trigonal F$_{6}$FeLi$_{3}$ (space group P-31m); PBE+U; maximum atom-resolved spin moment 4.274 μB
orthorhombic ordered MoGe$_{0.5}$Si$_{1.5}$ (space group Amm2), (0 1 0) slab, 6.8 Å thick layer; DFT (PBEsol); average nearest-neighbor distance 2.560 Å; height difference between the highest and lowest nuclei in the film 4.846 Å; min. internuclear distance 2.487 Å
tetragonal AuSn$_{2}$ (space group I4/mmm), (0 0 1) slab, 12.9 Å thick layer; MACE-MPA-0 (machine-learned potential); surface energy per unit area 0.28 J/m²
SnSi2Ge3 (space group Pmn21); rev-vdW-DF2 (remark: doubtful: the gap is so narrow that the bands may be inverted); conduction-band effective mass 0.02 m0
α-B$_{2}$Mo, (11-20) slab, 9.1 Å thick layer; r2SCAN meta-GGA; vacuum work function 5.34 eV
Ag (space group Fm-3m), (110) surface, 10.0 Å film; r2SCAN meta-GGA; electronic DOS g(E$_{F}$) 0.237 states/eV per atom
orthorhombic CdMg$_{2}$O$_{3}$ (space group Immm), (0 1 0) slab, 6.7 Å thick layer; DFT (PBE); calculated minimum direct energy gap 1.771 eV
hexagonal HSnV (space group P-6m2), (11-20) slab, 8.1 Å thick layer; DFT (PBEsol); vacuum work function 4.16 eV
trigonal AlAsGa$_{2}$Sb$_{2}$ (space group P3m1), neutral Al antisite on the As site ($\mathrm{Al_{As}}$), 24-atom simulation cell, with respect to the elemental phases; DFT (PBEsol) (remark: doubtful); formation enthalpy 1.98 eV
HfTiSi4 (space group F222), W substituting for Hf, 1 in 6; DFT (PBE); DOS near E$_{F}$ (about ±0.4 eV) 0.312 states/eV per atom
t-O$_{2}$Zr; MACE-MPA-0 (machine-learned potential); cell volume per atom 11.8 Å³ per atom; vs experiment: volume 11.16 Å³/atom (diffraction)
CsCl-type BrRb, (1 1 0) slab, 14.4 Å thick layer; DFT-LDA; electron affinity 1.74 eV
ScB2N3 (space group C2/m), (110) surface, 7.6 Å film; r2SCAN meta-GGA; calculated minimum direct energy gap 2.621 eV
cubic CaF$_{2}$ (space group Fm-3m), neutral missing F atom ($\mathrm{V_{F}}$), F-rich case, periodic cell with 24 atoms; SevenNet-0+D3(BJ) (machine-learned potential); formation enthalpy 7.01 eV
cubic ordered CsI$_{0.75}$Br$_{0.25}$ (space group Im-3m); DFT (PBE); conduction-band effective mass 0.31 m0
orthorhombic perovskite O$_{3}$SrZr (space group Pnma), (1 0 0) slab, 8.7 Å thick layer; WC (remark: doubtful: it includes the strain energy of another functional's geometry); surface energy per unit area 1.23 J/m²